1. VF2 in P42/mnm: r2SCAN+rVV10 maximum local magnetic moment 2.24 μ_B, saturation magnetization 0.00 T, E(lowest non-FM order) − E(FM) -8 meV per magnetic atom
2. monoclinic NiVO4 in #12: r2SCAN+U (remark: the magnetic order is undecided) maximum local magnetic moment 1.06 μ_B, saturation magnetization 0.17 T, abs(P(E_F)) 100 %, E(lowest non-FM order) − E(FM) 2 meV per magnetic atom
3. tetragonal TaV2C in #129: DFT-r2SCAN maximum local magnetic moment 0.74 μ_B, saturation magnetization 0.00 T, abs(P(E_F)) 0.00 %, E(lowest non-FM order) − E(FM) -17 meV per magnetic atom
4. Sr4In3Ge in Pmm2: DFT-r2SCAN maximum local magnetic moment 0.10 μ_B, saturation magnetization 0.00 T, abs(P(E_F)) 0.00 %, E(lowest non-FM order) − E(FM) -24 meV per magnetic atom
5. rhombohedral Ce2FeRu3 in #166: DFT-r2SCAN maximum local magnetic moment 2.82 μ_B, saturation magnetization 0.00 T, abs(P(E_F)) 0.00 %, E(lowest non-FM order) − E(FM) -30 meV per magnetic atom
6. monoclinic CsCo3O6 in #12: DFT-r2SCAN maximum local magnetic moment 0.89 μ_B, saturation magnetization 0.00 T, E(lowest non-FM order) − E(FM) -30 meV per magnetic atom
7. cubic Zr3Cd2O in #213: DFT-r2SCAN (remark: the magnetic order is undecided) maximum local magnetic moment 0.09 μ_B, saturation magnetization 0.07 T, abs(P(E_F)) 8 %, E(lowest non-FM order) − E(FM) 4 meV per magnetic atom
8. ferrite (elemental iron): DFT-r2SCAN maximum local magnetic moment 2.81 μ_B, saturation magnetization 2.62 T, abs(P(E_F)) 66 %, E(lowest non-FM order) − E(FM) 365 meV per magnetic atom; vs measured: ordered moment 2.18 μB (for Fe, spin moment, 3d plus 4s, neutron diffraction), saturation magnetisation 2.145 T (300 K)
9. rhombohedral Mn3FeS6 in #148: DFT-r2SCAN maximum local magnetic moment 3.88 μ_B, saturation magnetization 0.46 T, abs(P(E_F)) 100 %, E(lowest non-FM order) − E(FM) -157 meV per magnetic atom
10. MnRuP in Pnma: DFT-r2SCAN maximum local magnetic moment 3.77 μ_B, saturation magnetization 0.00 T, abs(P(E_F)) 0.00 %, E(lowest non-FM order) − E(FM) -55 meV per magnetic atom
11. orthorhombic MnFeGa in #62: DFT-r2SCAN maximum local magnetic moment 3.39 μ_B, saturation magnetization 1.69 T, abs(P(E_F)) 26 %, E(lowest non-FM order) − E(FM) 95 meV per magnetic atom
12. monoclinic Na3Fe(PO4)2 in #15: r2SCAN+U maximum local magnetic moment 4.06 μ_B, saturation magnetization 0.00 T, E(lowest non-FM order) − E(FM) -6 meV per magnetic atom; vs measured: saturation moment per atom 0.375 μB (powder, in a saturating field, 1.4 K, pulsed-field magnetisation to 50 T)
13. orthorhombic CaVO3 in #62: DFT-r2SCAN maximum local magnetic moment 0.81 μ_B, saturation magnetization 0.22 T, E(lowest non-FM order) − E(FM) 11 meV per magnetic atom
14. Mn4Fe2Ga3 in I4/mmm: DFT-r2SCAN maximum local magnetic moment 3.61 μ_B, saturation magnetization 0.44 T, abs(P(E_F)) 11 %, E(lowest non-FM order) − E(FM) -7 meV per magnetic atom
15. A-site-ordered perovskite YCu3Mn4O12 in #204: r2SCAN+U maximum local magnetic moment 2.87 μ_B, saturation magnetization 0.61 T, abs(P(E_F)) 100 %, E(lowest non-FM order) − E(FM) -51 meV per magnetic atom; vs measured: saturation moment per atom 0.47 μB
16. NiAu2GeO4 in P2/c: r2SCAN+U maximum local magnetic moment 1.68 μ_B, saturation magnetization 0.00 T, E(lowest non-FM order) − E(FM) -3 meV per magnetic atom
17. orthorhombic V3AsN in #63: DFT-r2SCAN maximum local magnetic moment 0.93 μ_B, saturation magnetization 0.00 T, abs(P(E_F)) 0.00 %, E(lowest non-FM order) − E(FM) -15 meV per magnetic atom
18. tetragonal FePd2Pt5 in #123: DFT-r2SCAN maximum local magnetic moment 3.52 μ_B, saturation magnetization 0.56 T, abs(P(E_F)) 14 %, E(lowest non-FM order) − E(FM) 57 meV per magnetic atom
19. rhombohedral KSr6 in #148: DFT-r2SCAN (remark: the magnetic order is undecided) maximum local magnetic moment 0.04 μ_B, saturation magnetization 0.01 T, abs(P(E_F)) 20 %
20. monoclinic ZrVO4 in #13: DFT-r2SCAN maximum local magnetic moment 0.75 μ_B, saturation magnetization 0.00 T, E(lowest non-FM order) − E(FM) -1 meV per magnetic atom
21. La4IrAl in F-43m: DFT-r2SCAN (remark: the magnetic order is undecided) maximum local magnetic moment 0.16 μ_B, saturation magnetization 0.03 T, abs(P(E_F)) 32 %, E(lowest non-FM order) − E(FM) 3 meV per magnetic atom
22. MgNi2F6 in P-31m: r2SCAN+U (remark: the magnetic order is undecided) maximum local magnetic moment 1.75 μ_B, saturation magnetization 0.00 T, E(lowest non-FM order) − E(FM) 0.0 meV per magnetic atom
23. tetragonal Sc5ZrCo4 in #123: DFT-r2SCAN maximum local magnetic moment 1.23 μ_B, saturation magnetization 0.00 T, abs(P(E_F)) 0.00 %, E(lowest non-FM order) − E(FM) -5 meV per magnetic atom
24. monoclinic La2AlGe2 in #15: r2SCAN+rVV10 maximum local magnetic moment 0.12 μ_B, saturation magnetization 0.06 T, abs(P(E_F)) 9 %, E(lowest non-FM order) − E(FM) 7 meV per magnetic atom
25. Y2MoO5 in Pnma: r2SCAN+U (remark: the magnetic order is undecided) maximum local magnetic moment 1.19 μ_B, saturation magnetization 0.26 T, E(lowest non-FM order) − E(FM) -1 meV per magnetic atom
26. monoclinic V2P3O10 in #11: r2SCAN+U maximum local magnetic moment 1.86 μ_B, saturation magnetization 0.00 T, E(lowest non-FM order) − E(FM) -4 meV per magnetic atom
27. MgMn2Si2 in I4/mmm: DFT-r2SCAN maximum local magnetic moment 2.45 μ_B, saturation magnetization 0.00 T, abs(P(E_F)) 0.00 %, E(lowest non-FM order) − E(FM) -11 meV per magnetic atom
28. orthorhombic Mn5Al in #65: DFT-r2SCAN (remark: the magnetic order is undecided) maximum local magnetic moment 3.68 μ_B, saturation magnetization 0.28 T, abs(P(E_F)) 11 %
29. cubic Sr3ZnO in #221: DFT-r2SCAN maximum local magnetic moment 0.11 μ_B, saturation magnetization 0.00 T, abs(P(E_F)) 0.00 %, E(lowest non-FM order) − E(FM) -8 meV per magnetic atom
30. orthorhombic La3ZnSi2 in #63: r2SCAN+rVV10 maximum local magnetic moment 0.10 μ_B, saturation magnetization 0.00 T, abs(P(E_F)) 0.00 %, E(lowest non-FM order) − E(FM) -7 meV per magnetic atom
31. Sr2NiMoO6 in I4/m: r2SCAN+U maximum local magnetic moment 1.70 μ_B, saturation magnetization 0.00 T, E(lowest non-FM order) − E(FM) -17 meV per magnetic atom; vs measured: ordered moment 1.92 μB (for Ni, 2 K, neutron powder diffraction)
32. orthorhombic Sr3PrMn2O8 in #38: DFT-r2SCAN (remark: 4f moments left out; the magnetic order is undecided) maximum local magnetic moment 2.97 μ_B, saturation magnetization 0.45 T, abs(P(E_F)) 100 %, E(lowest non-FM order) − E(FM) 1 meV per magnetic atom